First-principles data

formula & symmetry & case & method & result & lab value \\
\hline
CdHgZn2S4 & R3m & -1.5% uniaxial strain along [11-20] & DFT-HSE06 & lowest optical phonon at the zone centre (negative if imaginary) 29.39 cm⁻¹ & - \\
Ruddlesden–Popper Sr3Ti2O7 & I4/mmm & -1.6% biaxial strain in the (001) plane & r²SCAN+D3(BJ)-ATM & lowest optical phonon at the zone centre (negative if imaginary) 97.92 cm⁻¹; mean electronic relative permittivity 4.922; long-wavelength refractive index (mean over directions) 2.219; birefringence (extraordinary less ordinary index) -0.063 & unstrained Sr3Ti2O7 (I4/mmm): electronic permittivity = 4.7 (powder, infrared reflectivity fit) \\
InGa3P4 & P3m1 & - & DFT-r2SCAN & lowest optical phonon at the zone centre (negative if imaginary) 54.13 cm⁻¹; mean lattice thermal conductivity at 300 K 46.77 W/(m K); lattice thermal conductivity across the c axis at 300 K 51.74 W/(m K); mean lattice thermal conductivity at 300 K with a single isotope of each element 48.77 W/(m K) & - \\
Zr3SeS5 & R3 & biaxially strained by +0.5% in the (0001) plane & PET-OMAD-S+D3(BJ) (machine-learned potential) & lowest optical phonon at the zone centre (negative if imaginary) 78.47 cm⁻¹ & - \\
AlWN3 & Ama2 & - & DFT-PBEsol & lowest optical phonon at the zone centre (negative if imaginary) 55.67 cm⁻¹; mean electronic relative permittivity 6.233; long-wavelength refractive index (mean over directions) 2.497 & - \\
B4PAsSb2 & Pmm2 & P = 2 GPa & DFT-HSE06 & lowest optical phonon at the zone centre (negative if imaginary) 115.8 cm⁻¹ & - \\
ZrPd6In & P4/mmm & - & DFT-PBEsol & lowest optical phonon at the zone centre (negative if imaginary) 102.0 cm⁻¹; resistivity from phonons at 300 K (in the basal plane) 10.54 μΩ cm; resistivity from phonons at 300 K (along c) 17.86 μΩ cm; electron-phonon coupling constant λ 0.164; electrons' mean free path at 300 K 26.56 nm & - \\
Cu2AlGa3O8 & R-3m & - & DFT-r2SCAN & lowest optical phonon at the zone centre (negative if imaginary) 136.6 cm⁻¹ & - \\
hexagonal CdSe & - & +1.5% axial strain in the [11-20] direction & DFT-r2SCAN & lowest optical phonon at the zone centre (negative if imaginary) 33.97 cm⁻¹ & - \\
TaNbMo2C3 & R3m & - & DFT-PBEsol & lowest optical phonon at the zone centre (negative if imaginary) 82.98 cm⁻¹; resistivity from phonons at 300 K (in the basal plane) 39.05 μΩ cm; resistivity from phonons at 300 K (along c) 75.37 μΩ cm; electron-phonon coupling constant λ 0.806; electrons' mean free path at 300 K 2.659 nm & - \\
SiGeN2O & P1 & biaxially strained by -0.75% in the (001) plane & PET-OMat-S (machine-learned potential) & lowest optical phonon at the zone centre (negative if imaginary) 145.8 cm⁻¹ & - \\
CsRbHCl & R3m & biaxially strained by +0.8% in the (0001) plane & LC-ωPBE & lowest optical phonon at the zone centre (negative if imaginary) 48.54 cm⁻¹ & - \\
C2HgN2S2 & C2/m & at 1.5 GPa & r²SCAN+D3(BJ) & lowest optical phonon at the zone centre (negative if imaginary) 28.90 cm⁻¹ & - \\
CaAg2In & Fm-3m & P = 1.5 GPa & DFT (LDA) & lowest optical phonon at the zone centre (negative if imaginary) 83.19 cm⁻¹ & - \\
Rh2AuZn3 & Cmmm & - & DFT-HSE06 & lowest optical phonon at the zone centre (negative if imaginary) 78.76 cm⁻¹ & - \\
Mo2WRu3Ni6 & C2/m & biaxially strained by -1.2% in the (001) plane & DFT-r2SCAN & lowest optical phonon at the zone centre (negative if imaginary) 88.83 cm⁻¹ & - \\